Computed values

Crystal & Space group & Case & Theory & Remark & Result & experimental value \\
\hline
Cs$_{2}$ZnGe$_{3}$Se$_{8}$ & P2$_{1}$2$_{1}$2$_{1}$, no. 19 & - & vdW-DF-cx & - & cell volume per atom 29.4 Å³/atom & volume = 30.14 Å³/atom (293 K, diffraction) \\
diyttrium carbide electride & - & - & revTPSS & - & formation energy -0.39 eV per atom & - \\
YAlO3 & Pnma & - & PET-OMat, Reuss's bound at 300 K, on a structure that the potential relaxed and DFT didn't & - & K$_{0}$ 182 GPa & bulk modulus = 192 GPa (GdFeO3-type perovskite, isothermal, from high-pressure compression) \\
wurtzite indium nitride & P6$_{3}$mc, no. 186 & - & vdW-DF3-opt2 & - & polycrystalline shear modulus G 52.7 GPa; E (polycrystalline average) 139 GPa; isotropic Poisson's ratio 0.320; elastic constant C$_{11}$ 206 GPa; elastic constant C$_{12}$ 100 GPa; elastic constant C$_{13}$ 82.5 GPa & C12 = 104 GPa (298 K); InN (P63mc): C11 = 225 GPa (film, grazing-incidence inelastic x-ray scattering), C13 = 108 GPa (film, grazing-incidence inelastic x-ray scattering) \\
Sm$_{4}$GaSbS$_{9}$ & Aea2, no. 41 & geometry optimized with r2SCAN & LC-ωPBE & 4f levels left out & calculated band-gap energy 7.89 eV & band gap = 2.23 eV (orthorhombic) \\
cochromite (cobalt chromite) & - & - & PBEsol+U & of the electrons alone, at long wavelengths, on the crystal relaxed again in that & refr. index 2.44 & - \\
rock-salt RbF & Fm-3m & - & BLYP & - & zone-center transverse-optic mode frequency ω$_{TO}$ 128 cm⁻¹ & zone-centre TO phonon = 154 cm⁻¹ \\
Tl2Hg3Te4 & C2/c & - & r2SCANh & - & calculated band-gap energy 1.65 eV & optical gap = 0.9 eV (at an unstated temperature) \\
KTP-type rubidium titanyl phosphate & - & - & PBE+D3 & - & elastic constant C$_{33}$ 157 GPa; elastic constant C$_{44}$ 52.2 GPa; elastic constant C$_{66}$ 43.9 GPa & - \\
ε-iron monosilicide & P2$_{1}$3, no. 198 & - & revPBE+D3 & - & longitudinal elastic wave velocity 8.43 km s⁻¹; speed of sound (shear) 5.02 km s⁻¹; Debye temperature 756 K & Debye temperature = 690 K (from elastic constants, ultrasonic elastic constants) \\
tetragonal KO2 & I4/mmm & - & PBE0 & - & calculated minimum direct band gap 3.42 eV & - \\
cubic ZrO2 & Fm-3m & - & rVV10 & - & unit cell dimension a 5.145 angstrom & a = 5.07 Å (fluorite) \\
Fe3P & I-4 & - & optB88-vdW & - & cell volume per atom 11.2 Å³/atom & - \\
Hf2InC MAX phase & P63/mmc & - & HSE06 & - & formation energy -0.81 eV per atom & - \\
Ba$_{2}$HgS$_{5}$ & Pnma, no. 62 & - & BLYP & - & formation energy -1.17 eV per atom & - \\
β-ruthenium tetraphosphide & - & geometry optimized with r2SCAN & r2SCAN with independent particles and HSE06's gap, where absorption reaches 1 per μm & by direct transitions alone, 0.35 eV above the indirect gap & calculated optical energy gap 2.27 eV & band gap = 0.64 eV (h, triclinic, powder, 400 to 550 K, thermal gap, twice the resistivity activation energy, resistivity vs temperature) \\